DFT results

ScBi3Sb2Te9 (P3m1) was studied in HSE06+D3, where its volume per atom equals 33.0 Å³ per atom.
monoclinic magnesium zinc cadmium telluride Mg4Zn3CdTe8 (C2) was studied in HSE06, where its volume per atom equals 32.1 Å³ per atom.
tetragonal Mg-Sc-Al compound MgScAl6 (P4/mmm) was studied in revTPSS, where its volume per atom equals 17.2 Å³ per atom.
Within PBEsol, tetragonal In4Al2Sb3As3 (P-4m2) (under biaxial strain of -1.2% in the (001) plane) is found to have a volume per atom of 29.2 Å³ per atom.
IrSiP (Pmn21) (-0.75% biaxial strain in the (010) plane) was studied in PBEsol, where its volume per atom equals 14.8 Å³ per atom.
orthorhombic Sb2O2Se (Immm) was studied in PBEsol, where its volume per atom equals 20.5 Å³ per atom.
orthorhombic yttrium platinum telluride Y4PtTe3 (Cmmm) was studied in SevenNet-l3i5 (machine-learned potential), where its volume per atom equals 29.4 Å³ per atom.
Within LDA, CsRb3Cu2Sn2 (Pm) is found to have a volume per atom of 35.2 Å³ per atom.
monoclinic vanadium tin oxide V3SnO8 (P2) was studied in PBEsol, where its volume per atom equals 10.2 Å³ per atom.
Within MACE-MPA-0 (machine-learned potential), tetragonal LaScOS2 (P4/nmm) is found to have a volume per atom of 20.5 Å³ per atom.
orthorhombic Pd-Au-Ag compound PdAu5Ag4 (Cmmm) was studied in vdW-DF3-opt2, where its volume per atom equals 17.0 Å³ per atom.
Within PBEsol, orthorhombic W-Ti compound W2Ti (Cmcm) is found to have a volume per atom of 15.6 Å³ per atom.
Within OFR2, tetragonal K2TeCl4Br2 (I4/mmm) is found to have a volume per atom of 29.4 Å³ per atom.
tetragonal Nb-W-Mo compound Nb3W4Mo (P4/mmm) (ε_[110] = -3%, uniaxial) was studied in SCAN+rVV10, where its volume per atom equals 16.1 Å³ per atom.
Measurements on unstrained NbTe2 (C2/m) find a volume of 26.20 Å³/atom (diffraction). 1T''-NbTe2 (ε_[010] = +1.5%, uniaxial) was studied in LDA, where its volume per atom equals 25.4 Å³ per atom.
Within PBEsol, cubic Pd-Pt-In compound PdPt3In4 (Im-3m) (ε_[110] = -0.75%, uniaxial) is found to have a volume per atom of 17.3 Å³ per atom.